DFT-PBEsol gives the Ru-Rh compound Ru3Rh [Pmm2, #25] a volume of 13 Å³/atom.

DFT-PBEsol predicts that SiC [Imm2] has a volume of 11 Å³/atom. Experiment gives SiC (24-layer polytype, R3m) a volume of 10.37 Å³/atom (diffraction).